Simulation summary

At the DFT (r2SCAN) level, rhombohedral K2NaP [R3m] shows a net moment of 0.0 μB per atom.
At the DFT (r2SCAN) level, rhombohedral GaGe2As [R3m] shows an energy of formation of -0.2 eV per atom.
According to r2SCAN+U, trigonal Nb6V3O11 [P-3m1] has a lowest optical vibration at Γ of 146 cm⁻¹.
At the DFT (r2SCAN) level, cubic Nb6NiIn [Pm-3] shows a spin polarisation of the current, negative for the minority spin of 2 %, a lowest plasma frequency of any direction of 3.56 eV, a highest plasma frequency of any direction of 3.56 eV, a resistivity times mean free path of 12.6 10⁻¹⁶ Ω m², a resistivity times mean free path, along the best axis of 12.6 10⁻¹⁶ Ω m² and a resistivity times mean free path, along the worst axis of 12.6 10⁻¹⁶ Ω m².
At the DFT (r2SCAN) level, monoclinic CsHgAlTe3(110) surface [C2/c] shows a surface energy of 0.2 J/m².
At the DFT (r2SCAN) level, rhombohedral Zn5Ga3Al3 [R3m] shows a spin polarisation of the current, negative for the minority spin of 0.00 %, a lowest plasma frequency of any direction of 7.60 eV, a highest plasma frequency of any direction of 8.80 eV, a resistivity times mean free path of 8.5 10⁻¹⁶ Ω m², a resistivity times mean free path, along the best axis of 7.8 10⁻¹⁶ Ω m² and a resistivity times mean free path, along the worst axis of 10.6 10⁻¹⁶ Ω m².
Experimentally, ReO3 (Pm-3m) has a volume of 13.02 Å³/atom (diffraction). At the DFT (r2SCAN) level, cubic rhenium trioxide [Pm-3m] shows a volume of 13 Å³ per atom.
At the r2SCAN+rVV10 level, hexagonal KAcS2(0001) surface [P63/mmc] shows an ionization potential of 3.0 eV.
At the r2SCAN+U level, monoclinic Mg3WO6 [Pc] shows a net moment of 0.0 μB per atom.
At the r2SCAN+rVV10 level, K8Ag4InAl3As8 [P222] (temperature: 300) shows a lattice thermal conductivity in its best direction at 300 K by the Boltzmann equation in r2SCAN of 1.05 W/(m K), a mean lattice thermal conductivity with one isotope of each element at 300 K by the Boltzmann equation in r2SCAN of 0.79 W/(m K), a share of the heat-carrying phonons' scattering that is by four-phonon collisions at 300 K by the Boltzmann equation in r2SCAN of 12.0 %, a free path beyond which half of the heat is carried at 300 K by the Boltzmann equation in r2SCAN of 22.4 nm, a lattice thermal conductivity along a at 300 K by the Boltzmann equation in r2SCAN of 0.74 W/(m K) and a lattice thermal conductivity along b at 300 K by the Boltzmann equation in r2SCAN of 0.57 W/(m K).
According to hybrid DFT (HSE06), post-perovskite CaPtO3 (temperature: 300) has a lattice thermal conductivity in its best direction at 300 K by the Boltzmann equation in HSE06 of 46.53 W/(m K), a mean lattice thermal conductivity with one isotope of each element at 300 K by the Boltzmann equation in HSE06 of 27.12 W/(m K), a share of the heat-carrying phonons' scattering that is by four-phonon collisions at 300 K by the Boltzmann equation in HSE06 of 4.8 %, a free path beyond which half of the heat is carried at 300 K by the Boltzmann equation in HSE06 of 46.2 nm, a lattice thermal conductivity along a at 300 K by the Boltzmann equation in HSE06 of 46.53 W/(m K) and a lattice thermal conductivity along b at 300 K by the Boltzmann equation in HSE06 of 11.58 W/(m K).
Measurements on Al2O3 (R-3c) find a volume of 8.50 Å³/atom (diffraction). At the DFT (r2SCAN) level, trigonal Al2O3 (alumina) [P-3m1] shows a volume of 10 Å³ per atom.
At the hybrid DFT (HSE06) level, hexagonal TlScSe2 [P63/mmc] shows a computed least direct gap of 2.05 eV.
At the DFT (r2SCAN) level, cubic MoSBr [F-43m] shows a volume of 21 Å³ per atom.
At the DFT (r2SCAN) level, rhombohedral Zr3B4Se [R-3m] shows a density of 6.56 g/cm³, a cohesive energy of 6.61 eV/atom and a states at Fermi level of 0.204 per eV per atom.
At the HSE06+D3 level, WMoSe2S2 [P-6m2] shows an energy of formation of -0.8 eV per atom.
According to HSEsol, trigonal NaThAgAs2 [P-3m1] has an energy of formation of -0.9 eV per atom.
At the hybrid DFT (HSE06) level, tetragonal BeAl2CSe2 [I-4m2] shows a computed least direct gap of 2.68 eV.
According to DFT (r2SCAN), BaSc2Te4 [Pnma] has a volume of 32 Å³ per atom.
At the DFT (r2SCAN) level, TlBiO2 [I-4] shows a volume of 20 Å³ per atom.
At the r2SCAN+rVV10 with independent particles and HSE06's gap level, hexagonal ordered NaCuSe0.5S0.5 [P-6m2] shows a spread of the onset of absorption between polarisations of 2.79 eV, an electronic permittivity by independent particles of 6.23, a limiting solar efficiency of a film 500 nm thick of 31.7 % and an absorption coefficient at 589 nm of 4.67 per μm.
According to linear response in r2SCAN, trigonal SrCa3Al3Si5 [P3m1] has an electron-phonon coupling λ of 0.93.
According to HSEsol, P-gold(I) bromide has a computed band gap of 2.7 eV.
At the DFT (r2SCAN) level, cubic Sc3NCl3 [I4132] (wavelength: 1000, thickness: 10) shows a least plasma energy over polarisations of 2.08 eV, a ratio of the second-greatest to the greatest of the three principal plasma energies of 1, a reflectance at 1000 nm of 41 %, a plasmonic quality −ε1/ε2 at 1000 nm of 0.00, a lightness L* of 70 and a redness a* of 2.
According to Meep, on r2SCAN, rhombohedral HfIr3H [R3m] has a wire-grid extinction ratio at 365 nm of 51.9 dB and a wire-grid transmittance at 365 nm of 57 %.
At the DD-r2SCANH with spin-orbit coupling level, Li2BeNb4O8 [R-3m] shows a computed band gap of 2.5 eV.
At the G₀W₀@r2SCAN level, tetragonal PdTc2O8 [P-4] shows a computed excess of the least direct gap over the band gap by G0W0, before the exciton of 0.00 eV.
Experiment gives Ta2Se (P4/nmm) a band gap of 0 eV (a metal, no gap). According to DFT (r2SCAN), monoclinic Ta2Se [C2/m] has a computed band gap of 0.0 eV.
At the Boltzmann equation in r2SCAN level, zircon-type gadolinium vanadate shows a share of the lattice thermal conductivity that is tunnelling between modes at 300 K by the Boltzmann equation in r2SCAN of 4.35 % and a mean width of the phonons, as a share of their frequency, at 300 K by the Boltzmann equation in r2SCAN of 1.96 %.
According to DFT (r2SCAN), ZrNbAl6 [Fm-3m] (spin-orbit: if heavy) has a logarithmic mean energy of the phonons that couple in r2SCAN, with any correction for spin-orbit coupling of 22.0 meV, a London penetration depth without defects in r2SCAN, with any correction for spin-orbit coupling of 43 nm, a coherence length without defects in r2SCAN, with any correction for spin-orbit coupling of 183 nm, a spread of the superconducting gap over the Fermi surface in r2SCAN, with any correction for spin-orbit coupling of 64 %, a product of λ and the phonons' mean square energy in r2SCAN, with any correction for spin-orbit coupling of 370 meV² and a depairing current density without defects of 29 MA/cm².
At the DFT (r2SCAN) level, YSnGeSi6O [R-3m] shows a volume of 21 Å³ per atom.
According to r2SCAN+rVV10, cubic SrCdSi(110) surface [F-43m] has a surface energy of 0.7 J/m².